Computed values

Within r2SCAN meta-GGA, layered alpha-LiAlO₂ is found to have a density of 3.42 g/cm³ and a cohesive energy of 5.68 eV/atom. In experiments on it, the density is 3.4 g/cm³ (α, theoretical density).
Within r2SCAN+rVV10, CsTeO2F (P21/c) is found to have a volume of 21.5 Å³ per atom.
fluorite-type PtGa₂ was studied in r2SCAN meta-GGA, where its volume equals 17.4 Å³ per atom. When it is measured, the volume is 17.21 Å³/atom (diffraction).
a LiBa₂Sn(001) slab (Pnma, orthorhombic) was studied in PET-MAD, on structures that it relaxed and DFT didn't (remark: on (001), next to Ba, Li and Sn), where its energy of N2's fragments side by side by a learned potential, which relaxed the structures equals -0.27 eV.
Within r2SCAN+rVV10, LiBi₃O₈ (Cmmm, orthorhombic) is found to have a volume of 12.9 Å³ per atom.
Within r2SCAN+rVV10, RbYGeO4 (Pnma) is found to have a volume of 18.0 Å³ per atom.
Within r2SCAN meta-GGA, Gd₄Bi₂O₉ (P3̄m1, trigonal) is found to have a largest atomic moment of 6.84 μB, a magnetisation of 0.00 T and a lead of parallel spins over the best other order of -4.2 meV per magnetic atom.
Within r2SCAN meta-GGA, NaZrPd₆ (I4/mmm, tetragonal) is found to have a calculated band gap of 0.00 eV.